Computed values

[GGA-PBEsol] rock-salt MgS (Fm-3m): isotropic average of the lattice thermal conductivity tensor at room temperature = 18.21 W/(m·K), mean phonon thermal conductivity κph at room temperature, excluding phonon-isotope scattering = 19.17 W/(m·K)
[GGA-PBEsol] AlSb: isotropic average of the lattice thermal conductivity tensor at room temperature = 39.30 W/(m·K), mean phonon thermal conductivity κph at room temperature, excluding phonon-isotope scattering = 40.19 W/(m·K) [observed: thermal conductivity = 0.57 W/(cm K), or 57 W/(m K) (300 K, lattice part)]
[PET-OMat-S (machine-learned potential)] rhombohedral AlBAs₂ (R3m), at 5 GPa: isotropic average of the lattice thermal conductivity tensor at room temperature = 59.33 W/(m·K), basal-plane (⊥ c) lattice thermal conductivity at room temperature = 62.37 W/(m·K), κph ∥ c at room temperature = 53.26 W/(m·K), mean phonon thermal conductivity κph at room temperature, excluding phonon-isotope scattering = 59.85 W/(m·K)
[PET-MAD-S 1.6 (machine-learned potential)] trigonal BaMg₂Bi₂ (P3̄m1): isotropic average of the lattice thermal conductivity tensor at room temperature = 4.868 W/(m·K), basal-plane (⊥ c) lattice thermal conductivity at room temperature = 4.869 W/(m·K), κph ∥ c at room temperature = 4.867 W/(m·K), mean phonon thermal conductivity κph at room temperature, excluding phonon-isotope scattering = 4.903 W/(m·K)
[PET-OMat-S (machine-learned potential)] tetragonal CdAs₂ (I4₁22), -0.8% biaxial strain parallel to (001): isotropic average of the lattice thermal conductivity tensor at room temperature = 2.151 W/(m·K), basal-plane (⊥ c) lattice thermal conductivity at room temperature = 1.586 W/(m·K), κph ∥ c at room temperature = 3.279 W/(m·K), mean phonon thermal conductivity κph at room temperature, excluding phonon-isotope scattering = 2.162 W/(m·K)
[GGA-PBEsol] 3C-SiC (F4̄3m): isotropic average of the lattice thermal conductivity tensor at room temperature = 465.0 W/(m·K), mean phonon thermal conductivity κph at room temperature, excluding phonon-isotope scattering = 542.6 W/(m·K) [observed: thermal conductivity = 4.9 W/(cm K), or 490 W/(m K) (β)]
[PET-MAD-S 1.6 (machine-learned potential)] zinc-blende CdSe (F-43m), +2.4% biaxial strain in the (001) plane: isotropic average of the lattice thermal conductivity tensor at room temperature = 8.990 W/(m·K), basal-plane (⊥ c) lattice thermal conductivity at room temperature = 9.197 W/(m·K), κph ∥ c at room temperature = 8.576 W/(m·K), mean phonon thermal conductivity κph at room temperature, excluding phonon-isotope scattering = 9.229 W/(m·K) [observed: unstrained CdSe (hexagonal, P63mc): thermal conductivity = 0.09 W/(cm K); unstrained CdSe (hexagonal, point group 6mm, P63mc): thermal conductivity = 6.2 W/(m K) (single crystal, in the basal plane, 293 K), thermal conductivity = 6.9 W/(m K) (single crystal, along c, 293 K)]
[PET-MAD-S 1.6 (machine-learned potential)] Mg3Sb2 (P-3m1): isotropic average of the lattice thermal conductivity tensor at room temperature = 1.341 W/(m·K), basal-plane (⊥ c) lattice thermal conductivity at room temperature = 1.297 W/(m·K), κph ∥ c at room temperature = 1.428 W/(m·K), mean phonon thermal conductivity κph at room temperature, excluding phonon-isotope scattering = 1.353 W/(m·K) [observed: thermal conductivity = 2.08 W/(m K) (295 K), thermal conductivity = 1.55 W/(m K) (single crystal, in the basal plane, steady state below 300 K)]